{"compound": "DyFe3Ge2", "space_group": "P6/mmm", "method": "PBE", "volume [A^3/atom]": 15}
{"compound": "GdFeO3-type lanthanum vanadite", "method": "SevenNet-0 (machine-learned potential)", "volume [A^3/atom]": 13, "expt.": "volume 12.08 Å³/atom (diffraction)"}
{"compound": "GeZnO2", "space_group": "P4/nmm", "method": "PBEsol", "volume [A^3/atom]": 15}
{"compound": "ordered Ga0.4Al0.6P0.8As0.2", "space_group": "R3m", "method": "r2SCAN", "volume [A^3/atom]": 21}
{"compound": "VNb2TaO8", "space_group": "P2/m", "method": "PBE", "volume [A^3/atom]": 12}
{"compound": "Ta2S5", "space_group": "I4/mmm", "system": "3 GPa", "method": "LDA", "volume [A^3/atom]": 30}
{"compound": "B2 CoFe", "space_group": "Pm-3m", "method": "PBEsol", "volume [A^3/atom]": 11, "expt.": "volume 11.66 Å³/atom (diffraction)"}
{"compound": "4H-silicon carbide", "system": "8 GPa", "method": "Tersoff (force field)", "volume [A^3/atom]": 10, "expt.": "SiC (24-layer polytype, R3m) at ambient pressure: volume 10.37 Å³/atom (diffraction)"}
{"compound": "PbCd5Se6", "space_group": "P3m1", "system": "biaxially strained by +1.2% in the (0001) plane", "method": "PBE", "volume [A^3/atom]": 32}
{"compound": "SnGe7", "space_group": "R3m", "system": "+3% biaxial strain in the (0001) plane", "method": "MACE-MPA-0 (machine-learned potential)", "volume [A^3/atom]": 26}
{"compound": "Pb2SnSe2Te", "space_group": "I4mm", "system": "-1.5% [100] uniaxial strain", "method": "PBEsol", "volume [A^3/atom]": 29}
{"compound": "InB2AsBi2", "space_group": "Cm", "method": "PET-OMAD-S (machine-learned potential)", "volume [A^3/atom]": 22}
{"compound": "InGa6As7", "space_group": "R3m", "system": "2 GPa", "method": "GFN1-xTB (tight binding)", "volume [A^3/atom]": 23}
{"compound": "Sc2PBr3", "space_group": "P4/mmm", "method": "MACE-MPA-0 (machine-learned potential)", "volume [A^3/atom]": 26}
{"compound": "AlB3N4", "space_group": "Imm2", "system": "8 GPa", "method": "PBE+D3(BJ)", "volume [A^3/atom]": 9}
{"compound": "ordered Hf0.25Zr0.75Se2", "space_group": "C2/m", "method": "PET-OMAD-S (machine-learned potential)", "volume [A^3/atom]": 25}
{"compound": "HfZr2TiO8", "space_group": "Cm", "system": "+0.75% biaxial strain in the (010) plane", "method": "PET-OMat-S+D3(BJ) (machine-learned potential)", "volume [A^3/atom]": 14}
{"compound": "LaMnPS", "space_group": "P4/nmm", "method": "MACE-MPA-0 (machine-learned potential)", "remark": "doubtful: it relaxed to a cell whose proportions differ from the given one's by over 8%", "volume [A^3/atom]": 18}
{"compound": "Ru4Ge3C", "space_group": "R3", "method": "PBE", "volume [A^3/atom]": 14}
{"compound": "Ce3HfO8", "space_group": "P4/mmm", "system": "4.5 GPa", "method": "PET-OMat-S (machine-learned potential)", "volume [A^3/atom]": 13}
{"compound": "MgZnO2", "space_group": "Cm", "system": "-1.5% biaxial strain in the (001) plane", "method": "PBEsol", "volume [A^3/atom]": 12}
{"compound": "ordered Sn0.25Ge0.75O2", "space_group": "C2/m", "system": "-0.5% [001] uniaxial strain", "method": "PET-OMat-S+D3(BJ) (machine-learned potential)", "volume [A^3/atom]": 10}
{"compound": "Cs2TlBiBr6", "space_group": "Fm-3m", "method": "SevenNet-l3i5 (machine-learned potential)", "volume [A^3/atom]": 44}
{"compound": "Mo4GaSe4S4", "space_group": "Cm", "system": "-1.5% [001] uniaxial strain", "method": "PET-OMat-S (machine-learned potential)", "volume [A^3/atom]": 19}
{"compound": "Ge2BiGaTe5", "space_group": "P3m1", "system": "P3m1 site ordering, fraction of unlike pairs = 20%", "method": "rev-vdW-DF2", "volume [A^3/atom]": 29}
{"compound": "Cr3MnGaAl", "space_group": "P4mm", "method": "PBE", "volume [A^3/atom]": 12}
{"compound": "ordered GaTe0.5Se0.5", "space_group": "R3m", "system": "4 GPa", "method": "SevenNet-0+D3(BJ) (machine-learned potential)", "volume [A^3/atom]": 24}
{"compound": "In2GaSe2S2", "space_group": "P3m1", "method": "r2SCAN+D3(BJ)", "volume [A^3/atom]": 26}
{"compound": "cadmium diarsenide", "space_group": "I4_122", "system": "biaxially strained by +3% in the (001) plane", "method": "CHGNet 0.3.0 (machine-learned potential)", "volume [A^3/atom]": 27}
{"compound": "Mg2AgLi", "space_group": "Fm-3m", "system": "8 GPa", "method": "PET-OMAD-S (machine-learned potential)", "volume [A^3/atom]": 16}
{"compound": "BaSrBi6", "space_group": "P4/mmm", "system": "-3% uniaxial strain along [100]", "method": "PET-OMAD-S (machine-learned potential)", "volume [A^3/atom]": 31}
{"compound": "ordered W0.75Mo0.25O3", "space_group": "P4mm", "method": "PBEsol", "volume [A^3/atom]": 14}